Simulation summary

crystal	space group	system	functional	cell volume per atom [Å³ per atom]	lab value
C4H8N2O3	P21	at 2 GPa	HSE06+D3	7.4	C4H8N2O3 (P21) at ambient pressure: volume = 8.03 Å³/atom (90 K, diffraction)